DFT-r2SCAN run on Ta₂Nb₃C₄ (C2/m, monoclinic) finished: formation energy per atom = -0.69 eV atom⁻¹
DFT-r2SCAN run on ThAl₄C₄ (P3̄m1, trigonal), (011̄2) face finished: ionisation energy = 3.92 eV
an estimate of Ce³⁺'s light (PBEsol ΔSCF and a learned potential's force constants) run on high-temperature BaSiO₃ finished: estimated Stokes shift of the Ce³⁺ emission = 0.32 eV, estimated FWHM of each of the two Ce³⁺ emission bands at 300 K = 227 meV
the study of a defect in HSE06 (with r2SCAN's lattice and size correction) run on Ga₂₇As₂₆N (P1, triclinic), C substituting for Ga finished: defect acceptor ionization energy E_A − E_V calculated with HSE06 = 1.01 eV, depth of the deepest CTL from the closest band edge (HSE06 hybrid functional) = 0.05 eV
r2SCAN, at 300 K with vibrations run on rock-salt NbC (Fm-3m) finished: mean atomic volume at T = 300 K (r²SCAN, lattice vibrations included) = 11.36 A^3/atom [expt.: volume 11.16 Å³/atom (diffraction)]
r2SCAN+rVV10 run on PdSeS (P212121) finished: V/N = 20.6 A^3/atom
DFT-r2SCAN run on K₆Ti₂O₇ (P2₁/c, monoclinic), (111̄) face finished: surface energy = 0.48 J/m²
G₀W₀@r2SCAN run on Y3ScO6 (Ia-3) finished: offset of the lowest direct bandgap above the fundamental bandgap in one-shot GW before excitonic corrections = 0.00 eV
DFT-r2SCAN run on SrLaInO₄ (Pca2₁, orthorhombic), (100) face finished: ionisation energy = 4.38 eV
DFT-r2SCAN run on DyPt₄As₃ (P4/mmm, tetragonal) (remark: 4f levels left out) finished: theoretical band gap E_g = 0.00 eV
DFT-r2SCAN run on Ti₃VO (Pm3̄m, cubic), (111) face finished: surface energy = 2.07 J/m²
r2SCANh run on La24YGa7O48 (Cm) finished: formation energy per atom = -3.40 eV atom⁻¹
r2SCAN+rVV10 run on pyrochlore In₂Ir₂O₇, (331) face finished: surface energy = 1.92 J/m²
DFT-r2SCAN run on ErPdGa₂ (Cmcm, orthorhombic), (021) face finished: vacuum work function = 3.65 eV
DFT-r2SCAN run on TmAu₄ (I4/m, tetragonal), (301) face finished: vacuum work function = 4.20 eV
DFT-r2SCAN run on Ba₂Sn₃S₈ (C2/m, monoclinic), (311̄) face (remark: perhaps lowered by a distortion) finished: surface energy = 0.40 J/m²
DFT-r2SCAN run on ScFeGa₅ (P4/mmm, tetragonal), (100) face finished: surface energy = 1.27 J/m²
DFT-r2SCAN run on ScNb4C4 (C2/m), neutral C vacancy finished: total magnetic moment difference (cell with one vacancy minus perfect cell) = 0.00 Bohr magnetons
DFT-r2SCAN run on Pr₃HoO₆ (R3̄, rhombohedral), (213̄4) face finished: surface energy = 1.16 J/m²
DFT-r2SCAN run on Ti3P-type Ta₃Si, H interstitial finished: binding energy of an extra hydrogen atom to the host lattice = 0.41 eV, relaxation volume of one H interstitial = 2.2 Å^3, net cell magnetic moment change ΔM for one added H atom = 0.00 Bohr magnetons
r2SCAN+rVV10 run on KAg2TaSe4 (Ama2) finished: crystallographic density D_x = 5.35 g/cc, signed distance to the hull of all other phases (positive above) = 17 meV per atom, energy of cohesion = 4.01 eV atom⁻¹
DFT-r2SCAN run on trirutile MgTa₂O₆ finished: V/N = 11.4 A^3/atom [expt.: volume 11.38 Å³/atom (diffraction)]
DFT-r2SCAN run on Fe₃GaAl₂ (Pmmm, orthorhombic) finished: maximum atomic magnetic moment μ_max = 2.30 Bohr magnetons, magnetisation μ_0M = 0.00 T, abs((N_↑ − N_↓)/(N_↑ + N_↓)) at E_F = 0.00 %
r2SCAN+rVV10 run on HgTaTe₂ (R3̄m, rhombohedral) finished: crystallographic density D_x = 9.41 g/cc, signed distance to the hull of all other phases (positive above) = 65 meV per atom, energy of cohesion = 3.78 eV atom⁻¹, electronic DOS g(E_F) = 0.47 per eV per atom